Computed values

ZrPdPtSiGe (C222) (1 + 1 superlattice) was studied in BEEF-vdW, where its volume equals 17 Å3/atom.

lime (calcia) was studied in HSE06 hybrid DFT, where its volume equals 14 Å3/atom. When it is measured, the volume is 13.92 Å³/atom (298 K, diffraction).

Within PET-MAD-S 1.6 (machine-learned potential), rhombohedral Zr<sub>2</sub>Mg (R-3m) is found to have a volume of 24 Å3/atom.

Within MACE-MPA-0 (machine-learned potential), hexagonal GaAlNp (P6/mmm) ((2+2) SL) is found to have a volume of 19 Å3/atom.

cubic TiTa (Pm-3m) ((1+1) SL) was studied in EAM (force field), where its volume equals 18 Å3/atom.

Within PET-OMat-S (machine-learned potential), tetragonal Cu<sub>6</sub>CrHf (P4/mmm) ((1+1) SL) is found to have a volume of 14 Å3/atom.

Within rVV10, 1T-niobium disulphide is found to have a volume of 20 Å3/atom.

cubic TaBaO<sub>3</sub> (Pm-3m) was studied in BEEF-vdW, where its volume equals 14 Å3/atom.

monoclinic W<sub>5</sub>Nb (C2/m) was studied in PET-OMat-S (machine-learned potential), where its volume equals 16 Å3/atom.

Within PET-OMat-S (machine-learned potential), tetragonal SnNb<sub>2</sub>SiAs<sub>2</sub> (P-4m2) ((1+1) SL) is found to have a volume of 18 Å3/atom.

Within DFT (PBEsol), tetragonal Fe<sub>3</sub>Mn (P4/mmm) is found to have a volume of 11 Å3/atom.

orthorhombic Rh<sub>2</sub>W (Cmcm) was studied in SevenNet-0 (machine-learned potential), where its volume equals 15 Å3/atom.

Within DFT (PBEsol), tetragonal Ni<sub>3</sub>PtMn<sub>2</sub> (P4/mmm) is found to have a volume of 12 Å3/atom.

Within MACE-MPA-0 (machine-learned potential), orthorhombic PtCo<sub>3</sub>Fe<sub>3</sub>Mn (Pmm2) ((1+1) SL) is found to have a volume of 12 Å3/atom.

orthorhombic AlScN<sub>2</sub> (Pmc2<sub>1</sub>) was studied in r2SCAN meta-GGA (remark: doubtful: it relaxed to a cell whose proportions differ from the given one's by over 8%), where its volume equals 12 Å3/atom.

Within MACE-MPA-0 (machine-learned potential), cubic GaFeMnMo (F-43m) is found to have a volume of 13 Å3/atom.

tetragonal InNi<sub>2</sub>Cu<sub>2</sub>Y (P-4m2) ((2+2) SL) was studied in r2SCAN meta-GGA, where its volume equals 15 Å3/atom.

Within MACE-MPA-0 (machine-learned potential), cubic Al<sub>2</sub>Ni (Fm-3m) is found to have a volume of 15 Å3/atom.

Within HSE06 hybrid DFT, orthorhombic Ga<sub>3</sub>Al<sub>3</sub>Rh<sub>4</sub>Ir<sub>2</sub> (Pmmm) ((2+2) SL) is found to have a volume of 13 Å3/atom.

tetragonal AgHf (P4/nmm) was studied in r2SCAN meta-GGA, where its volume equals 19 Å3/atom.

TiNb (P-3m1) (4 + 4 superlattice) was studied in r2SCAN meta-GGA, where its volume equals 18 Å3/atom.

Within SevenNet-l3i5 (machine-learned potential), rhombohedral magnesium zirconium trioxide (R3c) is found to have a volume of 12 Å3/atom.

C15 Laves phase V<sub>2</sub>Ta was studied in DFT (PBEsol), where its volume equals 15 Å3/atom. Experiment gives V2Ta (Fd-3m) a volume of 15.29 Å³/atom (diffraction).

orthorhombic AgSbTe (Pnma) was studied in DFT (PBEsol), where its volume equals 32 Å3/atom.